Calculated properties

Formula; Symmetry; System; Theory; Atomic volume [A^3/atom]; observed
B2CS; Pna21; -; DFT-r2SCAN; 8.8; -
FrCsTe; P-62m; -; r2SCAN+rVV10; 53.0; -
LuCo3Ge2; P6/mmm; -; DFT-PBE; 14.4; -
Na2Sc2Sb2O; I4/mmm; -; r2SCAN+rVV10; 20.3; -
NaRuO2; P-1; spin polarization neglected; DFT-r2SCAN; 10.6; NaRuO2 (R-3m): volume = 10.84 Å³/atom (diffraction)
RbCuF4; Cmcm; -; r2SCAN+rVV10; 14.1; -
Tl4CuO2I2; Fmmm; -; r2SCAN+rVV10; 27.7; -
Mg5Pb; R-3m; -; DFT-r2SCAN; 24.4; -
K2CoH7; P63mc; -; DFT-r2SCAN; 11.9; -
Tl2FePdF6; P4/mmm; -; r2SCAN+U; 15.3; -
Na5LiSb2; P-4m2; -; DFT-r2SCAN; 24.6; -
Zr3Nb6Ga; P4/mmm; -; DFT-PBE; 19.3; -
CsCo2O4; I-4; -; r2SCAN+U; 19.6; -
MnCl3; C2/c; -; r2SCAN+U; 22.3; -
(H3O)4K3Li(SO4)4; P1; -; r2SCAN+rVV10; 10.6; -
Ni7Sn8; P2/m; -; DFT-r2SCAN; 17.0; -